Q: What does LAK give for gamma-CuI?
A: The bulk modulus K is 38 GPa.
As measured, it has a bulk modulus of 36.6 GPa (powder, high-pressure neutron diffraction).

Task: estimate the PET-MAD, Reuss's bound at 300 K, on a structure that the potential relaxed and DFT didn't result for KCl (potassium chloride).
Answer: bulk modulus K 16 GPa
Experiment gives it a bulk modulus of 17.4 GPa (ultrasonic).